Simulation summary

ZnInAlSe$_3$Te (P1) | DFT (PBEsol) | cell volume per atom: 26.5 Å3/atom
CsCdCl$_3$ (cesium cadmium chloride) (P6$_3$/mmc), on the lattice of FrCdCl3 | DFT (PBEsol) | calculated smallest direct gap: 3.667 eV; vs measured: CsCdCl3 (hexagonal perovskite, P63/mmc): optical gap = 5.13 eV (nanostructure, diffuse reflectance UV-vis)
cubic boron arsenide (F$\bar{4}$3m) | HISS | calculated smallest direct gap: 4.581 eV; vs measured: smallest direct gap = 4.12 eV (298 K, ellipsometry)
Al5P3As2 (Cm) | optB86b-vdW (remark: doubtful) | conduction-band effective mass: 0.32 mₑ